Simulation summary

RbF [P6₃/mmc] by PBE+D3(BJ) (remark: doubtful: it includes the strain energy of another functional's geometry) => total energy with respect to the Pm3̄m structure -17.47 meV atom⁻¹
PbCdS₂ [R3̄m] by LDA (remark: without LO-TO splitting) => highest-frequency Γ mode without LO–TO splitting 260 cm-1
AgTlGe₂O₆ [R3̄] by SevenNet-0 (machine-learned potential) => volume per atom 15 A^3/atom
ScInAlN3 [P3m1] by AM05 => calculated lowest direct bandgap 2.177 eV
AlB3N4 [Pmm2], at 1.5 GPa by PBE+D3(BJ) => calculated bandgap energy 2.3 eV
rock-salt NaCl [Fm-3m] by rSCAN => calculated lowest direct bandgap 5.889 eV; vs measured: band gap = 8.5 eV (rock-salt, approximate)
Sn₄S₂TeSe [Pm], biaxially strained by +2.4% in the (001) plane by GW (G₀W₀@PBE) => calculated bandgap energy 1.1 eV
HfSiO₄ [I4̄m2], biaxially strained by +0.75% in the (001) plane by HSE06@PBE => calculated lowest direct bandgap 5.911 eV
Rb2PbCuBr6 [Fm-3m] by PET-OMat-S (machine-learned potential) => modulus of rigidity (Hill average) 7.55 GPa, E_VRH 20.56 GPa, elastic constant C11 33.16 GPa, elastic constant C12 20.43 GPa, elastic constant C44 8.47 GPa, Poisson's ratio ν_H in the Hill approximation 0.361
In₂Al₃P₂As₃ [Imm2], at the lattice parameters of Ga₂Al₃P₂As₃ by revTPSS => calculated lowest direct bandgap 1.346 eV
Zn4S2SeTe [P3m1] by PBE (remark: without LO-TO splitting) => highest-frequency Γ mode without LO–TO splitting 312 cm-1
YSc3InN5 [Cm] by PBEsol => d_min(N–first shell) 2.179 Å, maximum first-shell N–neighbour separation r_max 2.435 Å
CuAlTi₂O₆ [R3], biaxially strained by -0.75% in the (0001) plane by PBEsol => calculated bandgap energy 1.0 eV
Sn4SSe4Te3 [Pm] by rVV10 => ρ 5.495 g cm⁻³, mean nearest-neighbour distance 2.693 Å, a-axis length 7.158 Å, cell length b 3.913 Å, c-axis length 13.11 Å, angle β between the conventional lattice vectors a and c 97.25 deg
Si₄Ge₃Sn [Cm] by GFN1-xTB (tight binding) => calculated bandgap energy 0.0 eV
BaFe2P2 [I4/mmm], at 10 GPa by PBEsol => (V − V_0)/V_0 -8.373 %
Al₃InAs₄ [P4̄3m] by GW (G₀W₀@PBE) => calculated lowest direct bandgap 1.976 eV
ZnPbO2 [P4mm] by rev-vdW-DF2 => calculated bandgap energy 1.6 eV
TiTa₂Co₉ [P4/mmm], under 2.5 GPa pressure by LAK => DOS near E_F (about ±0.4 eV) 0.741 states/eV per atom
SnFCl [P4/nmm], on the lattice of PbFCl by PBEsol => calculated lowest direct bandgap 2.679 eV
LiNbS3 [R3c] by PET-MAD-S 1.6 (machine-learned potential) => volume per atom 19 A^3/atom
3C-SiC [F4̄3m], biaxially strained by +1% in the (001) plane by non-SCC DFTB (tight binding) (remark: without LO-TO splitting) => highest-frequency Γ mode without LO–TO splitting 703 cm-1; vs measured: unstrained SiC (3C (zinc blende), F-43m): highest zone-centre phonon = 797.5 cm⁻¹ (292 K, FTIR reflectance)
Mn₃Fe₅ [Cmm2] by LDA (VWN) => DOS near E_F (about ±0.2 eV) 1.383 states/eV per atom, spin polarization near the Fermi level 37.95 %, maximum atom-resolved spin moment 2.134 μB
Ta₃Ru₂ [P4/mmm] by PBEsol => a-axis length 3.185 Å, c-axis length 15.68 Å, ρ 15.56 g cm⁻³, mean nearest-neighbour distance 2.736 Å, d_min(Ta–first shell) 2.713 Å, maximum first-shell Ta–neighbour separation r_max 3.287 Å
anatase-type SnO₂ by SCAN => calculated bandgap energy 2.2 eV; vs measured: SnO2 (P42/mnm): band gap = 3.6 eV (bulk)
Ga₂SbB₃N₆ [P3m1] by PET-OMat-S (machine-learned potential) (remark: without LO-TO splitting) => highest-frequency Γ mode without LO–TO splitting 1104 cm-1
In₄GaAl₂P₇ [R3m] by MACE-MPA-0 (machine-learned potential) => volume per atom 24 A^3/atom
InAlP₂ [P4̄m2], biaxially strained by +1.6% in the (001) plane by LDA (remark: without LO-TO splitting) => highest-frequency Γ mode without LO–TO splitting 411 cm-1
Sr₃Hg₃As₂P [P6̄] by PET-OMat-S (machine-learned potential) => volume per atom 27 A^3/atom
TiVSiGe [Pmm2], biaxially strained by +2.4% in the (001) plane by PBE => volume per atom 15 A^3/atom
SrInBi [P6₃/mmc] by PBEsol => volume per atom 32 A^3/atom
Al₂PSb [R3̄m] by BLYP => DOS(E_F) 0.414 states/eV per atom